Simulation summary

Within r²SCAN+U, Co₅Na₂O₁₀ [C2/m] is found to have a mean atomic volume of 11.1 Å3/atom.
Within DFT (r2SCAN), Cd₃Pd₂Rh₂Tb [Pn3̄m] is found to have a mean atomic volume of 17.4 Å3/atom.
cesium sodium scandium chloride (Cs₂NaScCl₆) [R3̄m] was studied in r²SCAN+rVV10, where its mean atomic volume equals 28.7 Å3/atom.
WB₃P₅ [P6₃mc] was studied in DFT (r2SCAN), where its mean atomic volume equals 13.2 Å3/atom.
Within DFT (PBE), Sc2NiB6 [Pmma] is found to have a mean atomic volume of 9.2 Å3/atom.
Within DFT (r2SCAN), Mn4FeIr [Amm2] is found to have a mean atomic volume of 13.4 Å3/atom.
Within DFT (r2SCAN), GaCuPtPd [I4̄m2] is found to have a mean atomic volume of 13.8 Å3/atom.
Ta₃K₂Cl₉ [C2/m] was studied in rev-vdW-DF2, where its mean atomic volume equals 25.0 Å3/atom. In the lab, it shows a volume of 25.31 Å³/atom (293 K, diffraction).